Within PBEsol, Na₂CdOTe [P4/mmm] is found to have a lowest optical phonon at the zone centre (negative if imaginary) of 14.18 cm⁻¹, a reflectance at 589 nm of 26.77 %, a refractive index at 589 nm of 2.964, an extinction coefficient at 589 nm of 0.689, a refractive index at 193 nm of 1.537 and an extinction coefficient at 193 nm of 1.469. LuAl2N3 [Imm2] was studied in HSE06, where its lowest optical phonon at the zone centre (negative if imaginary) equals 161.5 cm⁻¹. ordered Si₀.₂₅Ge₀.₇₅ [R3m] was studied in PBEsol, where its lowest optical phonon at the zone centre (negative if imaginary) equals 53.65 cm⁻¹. Within r2SCAN, chromium diarsenide [P6₃/mmc] is found to have a lowest optical phonon at the zone centre (negative if imaginary) of 70.57 cm⁻¹. VFeF₆ [R3̄] was studied in MACE-MPA-0 (machine-learned potential), where its lowest optical phonon at the zone centre (negative if imaginary) equals 37.43 cm⁻¹. Within PET-MAD-S 1.6 (machine-learned potential), ScAlN2 [P4/mmm] (-0.8% biaxial strain in the (001) plane) is found to have a lowest optical phonon at the zone centre (negative if imaginary) of 135.7 cm⁻¹. beryllia [I4/m] ((001)-plane biaxial strain: +3%) was studied in PBEsol, where its lowest optical phonon at the zone centre (negative if imaginary) equals 251.4 cm⁻¹, its mean lattice thermal conductivity at 300 K equals 74.10 W/(m K), its lattice thermal conductivity across the c axis at 300 K equals 60.67 W/(m K), its lattice thermal conductivity along the c axis at 300 K equals 101.0 W/(m K) and its mean lattice thermal conductivity at 300 K with a single isotope of each element equals 74.28 W/(m K). Experimentally, unstrained BeO (P63mc) has a thermal conductivity of 370 W/(m K) (300 K) and a thermal conductivity of 2.5 W/(cm K), or 250 W/(m K) (approximate). Experimentally, unstrained BeO (bromellite, P63mc) has a thermal conductivity of 370 W/(m K) (in the basal plane). Within PBEsol, Lu3FeSb [P4/mmm] (on the lattice of La3FeSb) (remark: doubtful) is found to have a lowest optical phonon at the zone centre (negative if imaginary) of 23.46 cm⁻¹. Within HSE06, Ti₆ZnSi [Pm3̄] is found to have a lowest optical phonon at the zone centre (negative if imaginary) of 159.4 cm⁻¹. Within r2SCAN, B2NP [P-4m2] is found to have a lowest optical phonon at the zone centre (negative if imaginary) of 269.8 cm⁻¹, a mean lattice thermal conductivity at 300 K of 77.97 W/(m K), a lattice thermal conductivity across the c axis at 300 K of 85.73 W/(m K), a lattice thermal conductivity along the c axis at 300 K of 62.46 W/(m K) and a mean lattice thermal conductivity at 300 K with a single isotope of each element of 82.13 W/(m K). Within PBEsol, rhombohedral lanthanum gallium oxide [R3̄c] ((0001)-plane biaxial strain: +3.6%) is found to have a lowest optical phonon at the zone centre (negative if imaginary) of 65.69 cm⁻¹, a mean electronic relative permittivity of 5.226, a long-wavelength refractive index (mean over directions) of 2.286 and a birefringence (extraordinary less ordinary index) of -0.084. Within PBEsol, PbGeTe₄ [I422] ((001)-plane biaxial strain: +1%, cell clamped out of plane) is found to have a lowest optical phonon at the zone centre (negative if imaginary) of -92.38 cm⁻¹. SrRu₂GeAs [I4mm] was studied in HSE06, where its lowest optical phonon at the zone centre (negative if imaginary) equals 119.4 cm⁻¹. ordered TiIn₀.₅Ga₀.₅ [P4/mmm] was studied in HISS, where its lowest optical phonon at the zone centre (negative if imaginary) equals 107.4 cm⁻¹. Within SevenNet-0 (machine-learned potential), ordered In₀.₇₅Ga₀.₂₅P₀.₅Sb₀.₅ [R3m] is found to have a lowest optical phonon at the zone centre (negative if imaginary) of 29.54 cm⁻¹. ordered In₀.₆Al₀.₄P [I4̄m2] was studied in PET-OMat-S (machine-learned potential), where its lowest optical phonon at the zone centre (negative if imaginary) equals 57.56 cm⁻¹, its mean lattice thermal conductivity at 300 K equals 24.74 W/(m K), its lattice thermal conductivity across the c axis at 300 K equals 30.20 W/(m K) and its mean lattice thermal conductivity at 300 K with a single isotope of each element equals 24.81 W/(m K).